antifluorite Li₂O; DFT (PBEsol); volume per atom 8.0 Å^3/atom; vs experimental value: volume = 8.18 Å³/atom (diffraction)
MnP(100) surface (Pnma), slab thickness = 5.1 Å; DFT (LDA) (remark: doubtful: it includes the strain energy of another functional's geometry); specific surface energy 3.04 J/m2
TiCoNi₂Al₂(112̄0) surface (P3m1), slab thickness = 6.2 Å; DFT (PBE); work function φ 4.55 eV
TaNbC₂(112̄0) surface (P6̄m2), slab thickness = 4.5 Å; DFT (PBE); density of states within about 0.2 eV of the Fermi energy 0.580 states/eV per atom
BiNbO4 (P2/c), (010) surface, 5.7 Å film; HSE06@PBE; conduction band minimum below the vacuum level 3.86 eV
ZrPtS2Se2 (P3m1), neutral Se-on-Pt antisite, 24-atom cell; DFT (LDA); density of states within about 0.4 eV of the Fermi energy 0.169 states/eV per atom
tetragonal TiH₂; DFT (r2SCAN); cell parameter a 3.200 Å; c-axis length 4.173 Å; vs experimental value: a = 4.44 Å (ε, face-centred tetragonal, face-centred tetragonal cell, cathodically formed hydride layer)
AgHF₂(101̄0) surface (R3̄m), slab thickness = 7.8 Å; DFT (r2SCAN); ionization potential 6.35 eV
CoPd2Ni (Pmm2), (110) surface, 6.4 Å film; DFT (r2SCAN); work function φ 4.94 eV
atokite (Pd₃Sn), (111) facet, slab thickness = 9.2 Å; hybrid DFT (HSE06); work function φ 4.80 eV
Al₂SeS (R3m), 2D sheet, number of layers: 2; PBE+D3(BJ); average distance from each atom to its closest neighbor 2.385 Å; separation of the outermost nuclei along the surface normal 12.83 Å; mean interlayer distance 8.005 Å
orthorhombic NaO₄Cl(001) surface (Cmcm), slab thickness = 3.6 Å; PET-OMat-S (machine-learned potential); specific surface energy 0.14 J/m2
Ga₃AsBi₂ (Cm), neutral Ga on the As site, 30-site supercell, all Δμ = 0 relative to the elemental phases; DFT (PBE) (remark: doubtful: it includes the strain energy of another functional's geometry); ΔE_f 1.08 eV
As3P (R-3m); PBE+D3(BJ); elastic tensor component C44 59.32 GPa; enthalpy of mixing ΔH_mix with respect to pure R3̄m arsenic and R3̄m phosphorus 35.72 meV per atom
NbW₂MoSe₈ (Pmm2), substitutional Cl impurity at the Se site (next to 2 Mo and 1 W), sublattice concentration 1/16; PBE+D3(BJ) (remark: doubtful: the average over energy may be far from the value at the Fermi level itself, and can even change the other way); density of states within about 0.4 eV of the Fermi energy 0.316 states/eV per atom
WSeTe (P3̄m1), 2D sheet, thickness 1 layer; DFT (LDA) (remark: doubtful); ionization potential 5.56 eV
VSnO₄ (Cmmm), neutral vacant O site (next to 1 Sn and 2 V), periodic cell with 24 atoms; DFT (PBEsol); average displacement of first-nearest-neighbor atoms away from the defect site 0.295 Å; largest displacement of a host atom 0.382 Å
Nb2O5 (Pmmn), (010) surface, 6.4 Å film; DFT (PBE); specific surface energy 0.61 J/m2
Zn₄SSeTe₂ (Amm2), substitutional Cu impurity at the Zn site (next to 2 Se and 2 Te), doped with 6.25% copper; DFT (PBE); cell parameter a 4.166 Å; length of lattice vector b 8.253 Å; c-axis length 11.80 Å; average distance from the dopant site to its 4 nearest neighbors 2.501 Å; per-atom volume change ΔV/V_0 -0.892 %
spinel Co₃S₄, substitutional P impurity at the S site, doped with 6.25% phosphorus; DFT (r2SCAN); density of states within about 0.4 eV of the Fermi energy 0.660 states/eV per atom
ScYN₂ (P4/mmm); DFT (PBEsol); enthalpy of formation -1.90 eV/atom
AlCu (C2/m); DFT (LDA) (remark: doubtful: it includes the strain energy of another functional's geometry); enthalpy of formation -0.15 eV/atom; vs experimental value: AlCu (η2, C2/m): formation enthalpy = -39.9 kJ/mol
Ga₄Se₃S (P3m1), neutral Ga on the S site, 32-site supercell, all Δμ = 0 relative to the elemental phases; PET-MAD-S 1.6 (machine-learned potential) (remark: doubtful: it includes the strain energy of another functional's geometry); ΔE_f 3.43 eV
BAlP₂ (P4̄m2), substitutional Hg impurity at the Al site, sublattice concentration 1/8; PBE+D3 (remark: doubtful: it includes the strain energy of another functional's geometry); substitution energy E_sub 1.84 eV